PBEsol run on cubic Rb2AgBiF6 in Fm-3m, using the Rb2AgYF6 cell parameters finished: computed lowest direct band-gap energy E_dir = 3.036 eV
r2SCAN run on MgZrPdIn in F-43m finished: formation enthalpy = -0.48 eV atom⁻¹
SevenNet-0 (machine-learned potential) run on tetragonal Ni2PdAl in P4/mmm finished: volume per atom = 12.5 Å³ per atom
r2SCAN+rVV10 run on monoclinic NiN4H6O4 in C2/m, pressure: 6 GPa finished: median ħω of optical transitions = 5.689 eV
PBEsol+DMFT run on hexagonal Hf2FeN in P6_3/mmc, using the Hf2GaN cell parameters finished: largest persistent d-electron local moment in the paramagnet = 1.113 Bohr magnetons, largest instantaneous d-shell magnetic moment = 2.075 Bohr magnetons, effective mass enhancement = 2.575
PET-OMat-S (machine-learned potential) run on tetragonal VW7 in P4/mmm finished: lowest q = 0 optical phonon frequency ν_opt (minus sign if imaginary) = 129.2 cm^-1
PET-OMat-S+D3(BJ) (machine-learned potential) run on rhombohedral In2Ga5P7 in R3m finished: volume per atom = 21.7 Å³ per atom
HSE06 run on trigonal W2RuPd2Si4 in P3m1 finished: computed energy band gap = 0.00 eV
DD-r2SCANH run on K2PdH3Cl in Amm2 finished: computed lowest direct band-gap energy E_dir = 5.058 eV, median ħω of optical transitions = 10.58 eV
r2SCAN+D3(BJ) run on monoclinic C3H6S in P2_1/c, pressure: 1.5 GPa finished: lowest q = 0 optical phonon frequency ν_opt (minus sign if imaginary) = 50.76 cm^-1
PET-MAD-S 1.6 (machine-learned potential) run on Bi2InS4I in C2/m finished: volume per atom = 27.2 Å³ per atom
r2SCAN run on trigonal Hg3Mg5S7Se in P3m1, (0001) in-plane biaxial strain of +1% finished: strain perpendicular to the (0001) plane = -0.928 %
PBEsol run on orthorhombic RbCN in Pmmn finished: harmonic mean of the directional hole effective masses = 3.282 m_e, modulus of rigidity (Hill average) = 4.34 GPa, Hill Young's modulus EH = 11.89 GPa, ν (Hill average) = 0.368, aggregate compressional wave velocity VP = 2.943 km s⁻¹
vdW-DF3-opt1 run on tetragonal AuCu2Li in I-4m2 finished: volume per atom = 13.0 Å³ per atom
r2SCAN run on Y3Cr5O12 in Ia-3d finished: net magnetic moment μ = 0.75 μB/atom
r2SCAN run on Pb2Hg3S4Se in R3m finished: formation enthalpy = -0.29 eV atom⁻¹
r2SCAN run on tetragonal CoPt in P4/nmm finished: formation enthalpy = -0.09 eV atom⁻¹; vs measured: CoPt (P4/mmm): formation enthalpy = -25 kJ/mol, or -0.13 eV/atom (thermochemical compilation)
PBEsol run on tetragonal Sc8Ru2ZnCd in I4/mmm, using the Sc8Ru2ZnCu cell parameters finished: average nearest-neighbour interatomic distance = 2.816 Å, ⟨dNN⟩ (Cd site, 8-fold coordination) = 2.917 Å
PBEsol run on monoclinic Sc6GeTe3Se2 in C2/m finished: θD from the mean sound velocity = 338.7 K
PET-MAD-S 1.6 (machine-learned potential) run on Cu3Ta13 in Amm2 finished: incompressibility = 168 GPa
LAK run on tetragonal Mn2AlZn in P4/mmm finished: computed energy band gap = 0.00 eV
HSE06+D3 run on monoclinic C7H8N4S in P2_1, pressure: 1 GPa finished: volume per atom = 9.5 Å³ per atom; vs measured: C7H8N4S (P21) at ambient pressure: volume = 10.49 Å³/atom (296 K, diffraction)
PBEsol run on hexagonal Mn2Co3Ge in P6_3/mmc finished: net magnetic moment μ = 1.65 μB/atom
PET-OMat-S (machine-learned potential) run on rhombohedral In8NAs4Sb3 in R3m finished: lowest q = 0 optical phonon frequency ν_opt (minus sign if imaginary) = 18.19 cm^-1